Mg4KPAs2 [P4/mmm]
functional: HSE06 hybrid DFT
volume per atom: 24.8 A^3/atom

NiAu5Sb [P4/mmm]
functional: DFT (PBEsol)
volume per atom: 18.2 A^3/atom

H6InGaN2F6 [Cm], (001) in-plane biaxial strain of -1%
functional: r2SCAN meta-GGA
volume per atom: 9.8 A^3/atom

AlGaZnS4 [I-4], at 2 GPa
functional: DFT (PBEsol)
volume per atom: 19.6 A^3/atom

ScGaB2N4 [I-4m2]
functional: r2SCAN meta-GGA
volume per atom: 10.4 A^3/atom

CaZn3O4 [Cm]
functional: r2SCAN meta-GGA
volume per atom: 13.2 A^3/atom

cuprous ferrite [C2/m], (001) in-plane biaxial strain of +2.4%
functional: MACE-MPA-0 (machine-learned potential)
remark: doubtful
volume per atom: 12.2 A^3/atom
experiment: unstrained CuFeO2 (R-3m): volume 11.41 Å³/atom (diffraction)

BaPd2P2 [C2/m], at 3 GPa
functional: r2SCAN meta-GGA
volume per atom: 18.9 A^3/atom

Ni2Cu2TeO6 [C2/m]
functional: r2SCAN meta-GGA
volume per atom: 11.1 A^3/atom

NaLiV2Se3S [C2/m]
functional: MACE-MPA-0 (machine-learned potential)
volume per atom: 18.5 A^3/atom

C10H8N2S [P-1], at 1.5 GPa
functional: r²SCAN+D3(BJ)
volume per atom: 9.2 A^3/atom
experiment: C10H8N2S (P-1) at ambient pressure: volume 10.49 Å³/atom (120 K, diffraction)

phosphorus pentachloride [P4/nmm]
functional: rev-vdW-DF2
volume per atom: 26.8 A^3/atom

trinickel boride [I-42m]
functional: DFT (PBEsol)
volume per atom: 9.0 A^3/atom
experiment: Ni3B (Pnma): volume 9.48 Å³/atom (293 K, diffraction)

scandium aluminate [R-3c]
functional: HSE06 hybrid DFT
volume per atom: 9.4 A^3/atom
experiment: ScAlO3 (Pnma): volume 9.30 Å³/atom (283 K, diffraction)

hexagonal vanadium disilicide
functional: r2SCAN meta-GGA
volume per atom: 12.5 A^3/atom
experiment: volume 12.82 Å³/atom (diffraction)

AuSe2Br6 [P-1]
functional: r²SCAN+D3(BJ)
volume per atom: 30.9 A^3/atom

Ga7P6Sb [R3m]
functional: GFN1-xTB (tight binding)
volume per atom: 23.3 A^3/atom

SnPb3S2Se2 [Pmm2], uniaxial strain ∥ [100]: +0.5%
functional: SOGGA
volume per atom: 26.1 A^3/atom

C2H6Cl5TaS [Cmc2_1]
functional: SevenNet-0+D3(BJ) (machine-learned potential)
volume per atom: 17.3 A^3/atom

BC8 silicon, uniaxial strain ∥ [001]: +3.6%
functional: PET-MAD-S 1.6 (machine-learned potential)
volume per atom: 18.8 A^3/atom
experiment: unstrained Si (Ia-3): volume 18.26 Å³/atom (diffraction)

ReRh3As4 [Pm]
functional: MS-PBEl
volume per atom: 15.5 A^3/atom

MoMnAs [P-43m]
functional: PET-OMat-S (machine-learned potential)
volume per atom: 15.7 A^3/atom

ilmenite NiTiO3 [R-3], -2% uniaxial strain along [0001]
functional: r2SCAN meta-GGA
volume per atom: 9.9 A^3/atom
experiment: unstrained NiTiO3 (R-3): volume 10.11 Å³/atom (diffraction)

P3S3O2 [I4/mmm]
functional: rev-vdW-DF2
volume per atom: 14.4 A^3/atom

BiInHf6 [Pm-3]
functional: PET-MAD-S 1.6 (machine-learned potential)
volume per atom: 22.0 A^3/atom

SiNi3Ge2 [P3m1]
functional: PET-OMat-S (machine-learned potential)
volume per atom: 13.6 A^3/atom

Fe5CoRh2 [I4/mmm], -0.75% biaxial strain in the (001) plane
functional: DFT (PBEsol)
volume per atom: 12.1 A^3/atom

cuprous oxide [Fd-3m]
functional: HSE06 hybrid DFT
volume per atom: 25.1 A^3/atom
experiment: Cu2O (Pn-3m): volume 12.97 Å³/atom (diffraction)

ZrSn2S4Se2 [C2/m], +3% biaxial strain in the (001) plane
functional: rev-vdW-DF2
volume per atom: 24.7 A^3/atom

PdTa [P4/nmm], uniaxial strain ∥ [100]: -2%
functional: DFT (PBEsol)
volume per atom: 16.1 A^3/atom

C4H12Cl2CuN20 [P4nc]
functional: r²SCAN+D3(BJ)
volume per atom: 9.9 A^3/atom
experiment: volume 10.27 Å³/atom (294 K, diffraction)

BaS [Pm-3m], at 6 GPa
functional: MACE-MPA-0 (machine-learned potential)
volume per atom: 26.0 A^3/atom
experiment: BaS (Fm-3m) at ambient pressure: volume 32.58 Å³/atom (diffraction)